* aqueous-phase reaction of H₂O₂ with the hafnium silicate model cluster HfF₃–OSi(OH)₃ that breaks the Hf–O bond but preserves the O–O bond, 3 extra explicit H2O, [etchant] = 1 M, incoming ligand coordinates to the metal first: r²SCAN-D4/SMD//B3LYP-D4 (remark: this method missed its lab check; includes the metal's uptake of water; the metal may hold too few waters; forms with a further bridge, which can be much lower, were left out) Gibbs free energy of the product complex relative to the separated reactants at 25 °C -76.7 kJ mol⁻¹
* polar orthorhombic (Pca21) HfO₂ with Be on 3.12% of the cation sites and compensating vacancies on 1.56% of the O sites, (111) layer biaxially strained by +2%, one Hf₃₁BeO₆₃ quasirandom cell, no configurational averaging: r2SCAN (remark: not checked against measurements) theoretical energy band gap (counting any defect levels) 4.58 eV
* InGaZnO₄ (amorphous), Ga atom (bonded to 4 O; 3.28 Å from the defect) at an O vacancy holding one H (charge -1; as H on metal; the missing O was bonded to 3 In and 1 Ga; nearest metals Ga at 1.5 Å, Zn at 1.9 Å, Ga at 2.2 Å, Zn at 3.2 Å and Ga at 3.3 Å): HSE06 on r²SCAN geometries (remark: such values missed their lab check; a learned potential made the glass; metals trap two of the electrons, and in HSE06 such forms are almost never as stable as charge +1) nuclear quadrupole coupling constant C_Q of ⁷¹Ga 11.9 MHz
* hcp Ru (314̄1) twin boundary: r²SCAN + Landauer transport (remark: this method missed its lab check) area-specific resistance 0.818 fΩ m², mean reflection coefficient for electrons 54.8 %, Landauer G/A 0.6704 ×10¹⁵ S/m²
* amorphous HfO2 with 6.7 OH per nm², reaction [C4H7O2]* + HfCp(NMe2)3 → NMe2* + [C4H7O2]Hf(C5H5)(NMe2)2* (HfCp(NMe2)3 = (cyclopentadienyl)tris(dimethylamido)hafnium) at a full inhibitor layer of butanoic acid (bound by nPrCOOH + OH* → C4H7O2* + H2O; 5.0 per nm²), 1.19 nm² cell, gas at 10 Pa: transition-state theory on optB88-vdW//r²SCAN+rVV10 (remark: not checked against measurements; from a constrained structure, not a true saddle; one patch of a glass that a learned potential made; with estimated vibrations) Arrhenius activation energy at 250 °C, relative to the adsorbed state 4.18 eV, base-10 logarithm of the unimolecular rate constant from the adsorbed state in s⁻¹ at 250 °C -32.2, lg of the reactive collision probability at the surface at 250 °C -42.2
* gas-phase dissociation Te(iPr) → Te + iPr: ωB97M-V//ωB97X-D3(BJ) (remark: not checked against measurements; a structure keeps a stray imaginary mode) bond cleavage energy at 0 K 2.06 eV
* (100) silicon with a 2×1 dimer reconstruction and every dimer atom singly F-terminated, etch step (*Si)2(*SiF)SiF + HF(g) → (*Si)(*SiF)SiF2 + *SiH (HF breaking the Si-Si back bond; biaxially strained by -2%), periodic slab with a lateral area of 1.14 nm²: RPBE//r²SCAN+rVV10 (remark: r2SCAN+rVV10 missed its lab check on barriers) energy barrier from the adsorbed reactants to the transition state 1.53 eV, transition-state energy relative to the separated reactants 1.57 eV, reverse barrier 1.76 eV, overall barrier height (largest energy of any state relative to any preceding state) 1.57 eV
* intermediate in the aqueous cleavage of the In-O bond of In(OH)2(H2O)-OGa(OH)2(H2O) (a cluster model of an oxide of In, Ga, Zn or Sn, such as IGZO or ITO) by HF, 3 further explicit waters, etchant at 1 mol/L, a path on which the metal first binds the new group; at this point: with the bond whole and a new group other than water on the metal: ωB97M-V/SMD//B3LYP-D4 Wiberg bond index of the In–O bond to the leaving group 0.34, IAO partial charge of the central In 1.61 e, net atomic charge of the leaving O from IAO population analysis -0.85 e, Wiberg bond index (WBI) for the new In-F bond 0.44
* amorphous SiO2 with 4.1 OH per nm², RuO4 adsorbed on a full inhibitor layer of 2,2,6,6-tetramethyl-3,5-heptanedione (enol) (bound by Hthd + OH* → C11H19O2* + H2O; 1.4 per nm²), less one molecule per cell,, 1.45 nm² cell: transition-state theory on optB88-vdW//r²SCAN+rVV10 (remark: not checked against measurements; one patch of a glass that a learned potential made; the slab has a lower form; with estimated vibrations) Arrhenius activation energy of molecular desorption at 250 °C 0.53 eV, log10(k_des/s⁻¹) for molecular desorption at 150 °C 9.0, log10(k_des/s⁻¹) for molecular desorption at 250 °C 10.3, log10(k_des/s⁻¹) for molecular desorption at 350 °C 11.1
* surface dissociation step CH₃CH₂CH₃* + * → CH₃CH₂CH₂* + H* on Al/Co-terminated CoAl(110): RPBE//rev-vdW-DF2 (remark: the reactant is unbound in this method, so this means little) activation barrier relative to the adsorbed reactant 0.87 eV
* a-In–Ga–Zn–O with cation ratio In:Ga:Zn = 4:2:3, O atom (bonded to 2 In and 2 Zn; 3.00 Å from the defect) at interstitial H (charge -1; as H on metal; nearest metals In at 1.7 Å, In at 2.1 Å, Zn at 2.9 Å, Ga at 3.0 Å and In at 3.1 Å): r2SCAN (remark: such values missed their lab check; a learned potential made the glass; usually not the lowest form at this charge) C_Q (e²qQ/h) of ¹⁷O 2.26 MHz, EFG tensor asymmetry 0.49
* surface reaction CH₂(ads) + O(ads) → CH(ads) + OH(ads) on Mo(110): RPBE//rev-vdW-DF2 (remark: not checked against measurements) reaction energy relative to isolated adsorbed species, without coadsorbate interactions 0.35 eV
* Mo(NtBu)2(NMe2)2 adsorbed on hydroxylated α-Al2O3(0001), with 15.3 bridging OH per nm², adsorbed as the whole molecule, 0.73 per square nanometre: r²SCAN+rVV10 (remark: not checked against measurements) adsorption energy, defined as E(adsorbate/surface) − E(surface) − E(free adsorbate) -1.08 eV
* clean (111) facet of Cu, reaction Ru(EtCp)2 → C14H17Ru* + H* (by C-H scission; Ru(EtCp)2 = bis(ethylcyclopentadienyl)ruthenium) at a full inhibitor layer of acetic acid (bound by AcOH → C2H3O2* + ½ H2; 6.7 per nm²), less one molecule per cell,, lateral cell area: 1.48 nm²: r²SCAN+rVV10 (remark: an unconfirmed saddle; the inhibitors move aside, over an unknown barrier) atoms-in-molecules (AIM) charge of the reacting Cu atom at the transition state 0.20 e, atoms-in-molecules (AIM) charge of the reacting C atom at the transition state -0.18 e, atoms-in-molecules (AIM) charge of the reacting H atom at the transition state -0.16 e
* amorphous Si3N4 with 4.3 NH2 and 4.3 NH per nm², (1-ethyl-1,4-cyclohexadiene)(ethylbenzene)ruthenium adsorbed on a full inhibitor layer of acetic acid (bound by AcOH + NH2* → C2H3O2* + NH3; 4.3 per nm²), 1.16 nm² cell: ωB97M-V//r²SCAN+rVV10 (remark: not checked against measurements; crowded by its periodic images; one patch of a glass that a learned potential made; the slab has a lower form) E_ads of the molecule (negative = bound) -1.13 eV
* coherent, periodic (111) multilayer of perovskite-phase SrTiO₃ and BaTiO₃, period of 1 + 1 cation planes, relaxed to zero stress, R3m, pseudocubic frame with a ≤ b ≤ c: r²SCAN+rVV10 (remark: not checked against measurements; the cell is polar, so this may be a frozen ferroelectric's response; omits the quantum motion that keeps real SrTiO3 non-polar) ionic polarisation using formal charges 18.4 μC cm⁻²
* single iodine solute atom on a substitutional site 4.5 Å below the (0001) surface of titanium: r²SCAN+rVV10 on rescaled rev-vdW-DF2 geometries (remark: the same calculation in rev-vdW-DF2 missed its lab check on pure metals; magnetic, but relaxed without spin) substitution energy ΔE_sub (I source: HI gas minus 0.5 H₂, Ti sink: solid Ti) 0.42 eV
* initially bare AlN(10-10), after adsorbing 3.2 HF per nm², reaction HF(g) → HF(surface, split or whole), 0.93 nm² cell: (RPA+rSE)@PBEsol//r²SCAN+rVV10 (remark: not checked against measurements) ΔEr averaged over coverage from 0 to this value -3.63 eV
* Ru₈₀B₂₀ in the amorphous state, rapidly cooled from the liquid state: PBEsol (remark: a learned potential made the glass) DOS at the Fermi level 0.87 states/(eV atom)
* polar orthorhombic (Pca21) HfO₂ with In on 6.25% of the cation sites and Ta on 6.25% of the cation sites, fully relaxed at zero stress, one Hf₂₈In₂Ta₂O₆₄ special quasirandom structure, uniform switching path that exchanges the polar and spacer layers: r²SCAN+rVV10 (remark: not checked against measurements) energy barrier to polarisation reversal, ΔEb 77.3 meV per formula unit, ΔE between final and initial polarization states, E_final − E_initial, with dopants kept on their original sites 0.9 meV per formula unit, Ps along c (ΔP/2) 53.9 μC cm⁻²
* P21/c HfO₂ with 6.25% of the cations replaced by Fe, charge-balanced by O vacancies at 1.56% site concentration, σ = 0, single SQS configuration, Hf₃₀Fe₂O₆₃: HSE06 (remark: not checked against measurements) minimum pseudocubic lattice parameter 5.125 Å, intermediate pseudocubic lattice parameter 5.153 Å, long-axis lattice parameter of the pseudocubic cell 5.298 Å
* ZrB₁₂ (Fm3̄m): rev-vdW-DF2 volume 7.8 Å³ per atom [measured: volume 7.81 Å³/atom (140 K, diffraction)]
* zb-AlN:Gd with Gd on 4.17% of cation sites, σ = 0, single SQS configuration, Al₄₆Gd₂N₄₈: PBEsol (remark: not checked against measurements) energy relative to the wurtzite-type (B4) structure 50.5 meV per formula unit
* amorphous-phase GaF₃, top Ga atom (originally bonded to 5 F) carrying 3 CH3 (the surface has 3 F fewer), lateral cell area of 1.39 nm²: r²SCAN+rVV10 (remark: a state may be metastable; one site of one small amorphous model) Bader partial charge on the gallium atom 1.42 e, total Bader charge of the ligands -0.92 e, outward relaxation of the Ga atom 1.78 Å, minimum Ga-surface bond length 1.97 Å, number of bonds still linking the Ga atom to the surface 1